Computed values

Ge6NiTm2 (Cmce) was studied in r²SCAN, where its current spin polarisation (positive for majority spin) equals 0.00 %, its smallest principal plasma frequency equals 1.53 eV, its maximum directional plasma frequency ωp,max equals 2.65 eV, its ρ × λ equals 42.6 10⁻¹⁶ Ω m², its ρλ along the best axis equals 33.0 10⁻¹⁶ Ω m² and its resistivity–mean free path product along the least favorable axis equals 94.4 10⁻¹⁶ Ω m².

Within HSE06+D3, As2SSe2 (R-3m) (remark: without LO-TO splitting) is found to have a highest optical phonon frequency at Γ of 282 cm^-1.

HgIn2Te4 (P-42c) was studied in r2SCAN+rVV10, where its mean atomic volume equals 35.2 A^3/atom. When HgIn2Te4 (I-4) is measured, the volume is 33.81 Å³/atom (diffraction).

GaIrSe3 (Pnma) (temperature: 300) was studied in r2SCAN+rVV10, where its phonon thermal conductivity along the c axis at 300 K from r2SCAN Boltzmann transport calculations equals 5.46 W/(m·K).

NaS4Sn2 (Fd-3m) was studied in G₀W₀@r2SCAN, where its band narrowing at EF from r2SCAN to G0W0 equals -9 %, its G0W0 occupied bandwidth (r2SCAN starting point) equals 1.18 eV and its G_0W_0(r²SCAN) QP spectral weight Z at the Fermi energy equals 0.63.

ClI2Zn (11-1) (C2) was studied in r²SCAN, where its surface energy γ equals 0.13 J/m².

Within DD-RSH-CAM, CH2B3N3 (Pmm2) is found to have an offset of the lowest direct gap above the band gap calculated with DD-RSH-CAM of 0.26 eV.

Within Meep, on r2SCAN, B4Mn (Pnnm) is found to have a wire-grid polarizer extinction ratio at 365 nm of 38.9 dB and a wire-grid polarizer transmittance at 365 nm of 62 %.

CsPtTe (Pnma) was studied in r²SCAN, where its incompressibility equals 20 GPa.

HfO2 (C2/m) was studied in r²SCAN, where its density equals 8.04 g/cm^3, its formation energy with respect to competing phases equals 82 meV per atom and its E_coh equals 7.73 eV atom⁻¹. In the lab, HfO2 (phase not stated) shows a density of 10.2 g/cm³ and a cohesive energy of 7.98 eV per atom (atomization enthalpy at 298 K, from measured heats, thermochemical cycle).

CoMn3P12Th (R-3) was studied in r²SCAN, where its mean atomic volume equals 14.4 A^3/atom.

In2O11Ta4 (R-3c) was studied in r²SCAN, where its heat of formation equals -2.69 eV atom⁻¹.

Within r²SCAN, ZrMoC2 (R3m) is found to have a mean atomic volume of 11.7 A^3/atom.

As3Sb4Sn (R3m) was studied in r²SCAN, where its density equals 6.10 g/cm^3, its formation energy with respect to competing phases equals 21 meV per atom, its E_coh equals 2.76 eV atom⁻¹ and its total DOS at the Fermi energy equals 0.25 per eV per atom.

Within PBEsol, Fe3NiP10Se2 (P-1) is found to have an incompressibility of 153 GPa.

Within r²SCAN, BeLa2O4 (011) (Pnma) is found to have an IP of 5.13 eV.

Within Boltzmann equation in r2SCAN+rVV10, ordered W0.5Mo0.5TeS (Pmn2_1) (remark: without scattering by electrons) is found to have a r2SCAN Boltzmann-transport lattice thermal conductivity anisotropy (highest/lowest direction) at 300 K of 8.47, a minimum over directions of the lattice thermal conductivity (LTC) at 300 K using r²SCAN with a dispersion correction of 2.10 W/(m·K) and an average κL at 300 K (BTE, r2SCAN) of 11.55 W/(m·K).

InO6Sb3 (P2_1/c) (gap: G0W0, wavelength: 193, period: 100, width: 30, height: 150) was studied in Meep, on r2SCAN+rVV10 with the gap of G₀W₀@r2SCAN, where its wire-grid polarizer extinction ratio at 193 nm equals 32.1 dB and its wire-grid polarizer transmittance at 193 nm equals 26 %.

Within Boltzmann equation in PET-MAD, on a structure that the potential relaxed and DFT didn't, Al3Ge2Sb3 (R3m) (temperature: 300) is found to have a mean LTC at 300 K (phonon Boltzmann equation, machine-learned force field) of 26.45 W/(m·K), a phonon thermal conductivity in the direction of highest conductivity at 300 K from Boltzmann transport calculations with an ML potential of 27.33 W/(m·K), a min. principal κL (300 K, BTE, MLIP) of 24.69 W/(m·K), a ratio of maximum to minimum directional lattice thermal conductivity at 300 K from the Boltzmann transport equation with a machine learning interatomic potential of 1.11, an isotopically pure mean κL at 300 K (MLIP, BTE) of 27.47 W/(m·K) and a mean frequency-normalised phonon linewidth at 300 K from MLIP-based Boltzmann transport of 0.35 %.

NSSc2 (P6_3/mmc) was studied in r²SCAN, where its net magnetization equals 0.00 Bohr magnetons per atom.

Within r²SCAN, Al5Mg (P6_3/mmc) is found to have an incompressibility of 78 GPa.

KFeO2 (R-3m) (temperature: 300) was studied in Boltzmann equation in PET-OMat, on a structure that the potential relaxed and DFT didn't, where its mean LTC at 300 K (phonon Boltzmann equation, machine-learned force field) equals 6.92 W/(m·K), its phonon thermal conductivity in the direction of highest conductivity at 300 K from Boltzmann transport calculations with an ML potential equals 7.38 W/(m·K), its min. principal κL (300 K, BTE, MLIP) equals 6.00 W/(m·K), its ratio of maximum to minimum directional lattice thermal conductivity at 300 K from the Boltzmann transport equation with a machine learning interatomic potential equals 1.23, its isotopically pure mean κL at 300 K (MLIP, BTE) equals 6.96 W/(m·K) and its mean frequency-normalised phonon linewidth at 300 K from MLIP-based Boltzmann transport equals 3.52 %.

LiCuIn2Te4 (I-4) was studied in r2SCAN+rVV10, where its incompressibility equals 38 GPa.

AlN (Pmn21) was studied in r²SCAN (remark: without LO-TO splitting), where its highest optical phonon frequency at Γ equals 880 cm^-1. In the lab, AlN (F-43m) shows a highest zone-centre phonon of 646 cm⁻¹ (film, infrared spectroscopic ellipsometry).

Nb2Sn3Zr3 (P6_3/mcm) was studied in r²SCAN, where its modulus of elasticity in shear equals 31 GPa and its modulus of elasticity in tension equals 86.1 GPa.

Within r2SCAN+U, with independent particles, HfO6Ti5 (P-6) is found to have a film k at 365 nm of 2.55 and a n_film(365 nm) of 1.81.

AsMnO6Y (P312) was studied in r2SCAN, quasi-harmonic to first order, where its αV/3 at 300 K (r2SCAN) equals 4.6 10⁻⁶/K, its average linear thermal expansion coefficient from 300 to 1000 K calculated with r2SCAN equals 6.0 10⁻⁶/K, its Grüneisen γ (300 K, r²SCAN) equals 0.91 and its constant-volume thermal pressure coefficient at 300 K from the r2SCAN functional equals 2.37 MPa/K.

Within r²SCAN, AlAsCdGe3SSi3 (11-20) (R3m) is found to have a surface energy γ of 1.11 J/m².

Li2CuO3 (C2/m) was studied in r2SCAN+U+rVV10, where its density equals 4.23 g/cm^3, its formation energy with respect to competing phases equals 88 meV per atom and its total DOS at the Fermi energy equals 0.31 per eV per atom.

Within r2SCAN+rVV10, AgSbSe (Pnma) is found to have an incompressibility of 47 GPa.

Within r2SCAN+rVV10, alpha-Al2S4Zn is found to have a net magnetization of 0.00 Bohr magnetons per atom.

Within PBEsol, BC2Y2 (103) (I4/mmm) is found to have an electron work function of 3.46 eV.